DFT results

Task: estimate the r2SCAN+rVV10 result for Ga6Se5S in Cm (remark: doubtful: it includes the strain energy of another functional's geometry).
Answer: alloy formation enthalpy from the R3̄m parent compounds GaS and GaSe 2.393 meV/atom

Task: estimate the PBEsol+D3 result for AsGa.
Answer: volume per atom 23 Å³/atom
When AsGa (F-43m) is measured, the volume is 22.59 Å³/atom (diffraction).

Task: estimate the PET-MAD-S 1.6 (machine-learned potential) result for AlIrMo₆ in P4/mmm, No. 123.
Answer: lowest q = 0 optical phonon frequency ν_opt (minus sign if imaginary) 101.2 cm^-1

Q: What does PBEsol+DMFT give for CuAu-I-type MnPd (+1% biaxial strain parallel to (001), zero out-of-plane strain)?
A: The maximum long-time d-shell magnetic moment in the paramagnetic phase is 3.995 μ_B and the largest equal-time local magnetic moment of any d shell is 4.074 μ_B.

Task: estimate the rVV10 result for AtCaF in P4/nmm, No. 129.
Answer: volume per atom 26 Å³/atom

Task: estimate the DFT-PBEsol result for BN₄SbSi in R3, No. 146.
Answer: hole conductivity effective mass (directional harmonic mean) 1.504 m0

Task: estimate the DFT-r2SCAN result for AuSr₂ in I4/mmm, No. 139.
Answer: average v_F 4.990 10⁵ m/s, unscreened plasma energy averaged over polarisation directions 4.427 eV, bare in-plane plasma frequency ω_p,ab 4.393 eV, Drude ħω_p (c-axis component) 4.492 eV, orientationally averaged ρλ figure of merit 15.57 10⁻¹⁶ Ω m² and ρλ figure of merit for basal-plane transport 15.04 10⁻¹⁶ Ω m²

Q: What does DFT (LDA) give for AsBGaSb in Pmm2, No. 25?
A: The aggregate shear-wave velocity V_S is 3.000 km s⁻¹ and the Θ_D (elastic) is 366.7 K.